r2SCAN+SOC predicts that MoPt2 (space group Immm) (-1.6% biaxial strain parallel to (100)) has a cell volume per atom of 15 A^3/atom. In the lab, unstrained MoPt2 (Immm) shows a volume of 14.77 Å³/atom (diffraction).
PBEsol+DMFT gives CoMnSi2Tb (space group I-4m2) a largest local d moment surviving at long times in the paramagnet of 1.484 μB, a largest instantaneous d-electron local moment of 2.321 μB and an effective mass enhancement of 2.421.
r2SCAN predicts that AuTi3 (space group Cmcm) has a computed bandgap of 0.0 eV. When AuTi3 (A15, Pm-3n) is measured, the band gap is 0 eV (a metal, no gap).
PBEsol predicts that F6RbV (space group R-3m) has an orientationally averaged effective hole mass (harmonic average) of 4.479 m_e.